Formula; Space group; Case; Functional; Remark; Result; observed
MnFe2Pt2Co7; Pmm2; shear strain of +1.5% between the [100] and [010] directions; PBE; -; "density of states within about 0.4 eV of the Fermi level 1.113 states/eV per atom; spin polarisation near the Fermi level -47.30 %; largest spin moment on one atom 3.300 μB; energy relative to the unstrained cell 1.029 meV/atom; shear stress 1.760 GPa"; -
Li3Ti8O16; P-4m2; under uniaxial strain of +3% in the [001] direction; GFN1-xTB (tight binding); -; "density of states within about 0.4 eV of the Fermi level 0.442 states/eV per atom; energy relative to the unstrained cell 2.294 meV/atom; uniaxial stress, positive in tension 2.933 GPa"; -
W3Mo5N8; P-3m1; under uniaxial strain of -2% in the [1-100] direction; PBEsol; -; "density of states within about 0.4 eV of the Fermi level 0.373 states/eV per atom; energy relative to the unstrained cell 7.479 meV/atom; uniaxial stress, positive in tension -11.74 GPa"; -
WReCo2P2; Pmn21; -; rSCAN; -; density of states within about 0.4 eV of the Fermi level 0.657 states/eV per atom; -
HfZr2CrF12; R-3m; -; PBEsol; -; "density of states within about 0.4 eV of the Fermi level 0.554 states/eV per atom; spin polarisation near the Fermi level -2.72 %; largest spin moment on one atom 3.952 μB"; -
Ti8Si5Ge3; C2/m; -1% biaxial strain in the (100) plane; PBE; doubtful: the average over energy may be far from the value at the Fermi level itself, and can even change the other way; density of states within about 0.4 eV of the Fermi level 0.574 states/eV per atom; -
MnTe; Cmcm; -; r²SCAN; -; "density of states within about 0.4 eV of the Fermi level 0.257 states/eV per atom; largest spin moment on one atom 4.035 μB"; MnTe (P63/mmc): ordered moment = 4.62 μB (for Mn, at 2 K, by neutron diffraction, on a single crystal)
W2SeO9; P4/mmm; -; PBE; doubtful: the average over energy may be far from the value at the Fermi level itself, and can even change the other way; density of states within about 0.4 eV of the Fermi level 0.320 states/eV per atom; -
HfZrTi2Ir4Si4; Pm; shear strain of +4.5% between the [100] and [010] directions; r2SCAN+SOC; -; density of states within about 0.4 eV of the Fermi level 0.563 states/eV per atom; -
La2Pd2ZnSn; Pc; -2.4% biaxial strain parallel to (100); r²SCAN; -; "density of states within about 0.4 eV of the Fermi level 0.611 states/eV per atom; energy relative to the unstrained cell 6.822 meV/atom; mean in-plane stress, positive in tension -2.028 GPa"; -
ReMo3Se8; Imm2; -; LAK; -; density of states within about 0.4 eV of the Fermi level 0.226 states/eV per atom; -
K2CoSe2; Ibam; spins ferromagnetic; RPBE; -; "density of states within about 0.4 eV of the Fermi level 0.614 states/eV per atom; spin polarisation near the Fermi level -80.96 %; largest spin moment on one atom 2.196 μB"; -
TaWMo2S8; Imm2; (010) in-plane biaxial strain of +3.6%, no out-of-plane cell relaxation; r2SCAN+D3(BJ); -; "density of states within about 0.4 eV of the Fermi level 0.192 states/eV per atom; energy relative to the unstrained cell 40.37 meV/atom; mean in-plane stress, positive in tension 9.184 GPa"; -
MnFeAs; P4/nmm; +0.5% biaxial strain in the (001) plane; PBEsol; -; "density of states within about 0.4 eV of the Fermi level 0.758 states/eV per atom; largest spin moment on one atom 2.994 μB; energy relative to the unstrained cell 0.604 meV/atom; mean in-plane stress, positive in tension 1.229 GPa"; unstrained MnFeAs (P4/nmm): ordered moment = 3.6 μB (for Mn, neutron diffraction)
TaW2MoS8; P-6m2; -; GFN1-xTB (tight binding); -; density of states within about 0.4 eV of the Fermi level 0.242 states/eV per atom; -
VSeTe; P3m1; same cell size and shape as NbSeTe; LDA; -; "density of states within about 0.4 eV of the Fermi level 0.714 states/eV per atom; spin polarisation near the Fermi level -17.66 %; largest spin moment on one atom 0.759 μB"; -